formula & symmetry & theory & remark & result & measured \\
\hline
Y5ScN4 & C2/m & PET-OMat-S (machine-learned potential) & - & formation energy -1.41 eV per atom & - \\
Pt3Au2 & R-3m & r2SCAN+SOC & doubtful: it includes the strain energy of another functional's geometry & formation energy 0.03 eV per atom & - \\
tetragonal BiCdO2I & #107 & DFT-PBEsol & - & calculated band gap 1.60 eV & BiCdO2I (alloy, I4/mmm): band gap = 2.52 eV (nanostructure, optical absorption edge) \\
Ni6Ga4MgAl & I4/mmm & DFT-PBEsol & - & density of states within about 0.4 eV of the Fermi level 0.512 states/eV per atom; shear modulus (Hill average) 54.16 GPa; Young's modulus (Hill average) 145.6 GPa; elastic constant C11 268.5 GPa; elastic constant C12 65.46 GPa; elastic constant C13 137.8 GPa & - \\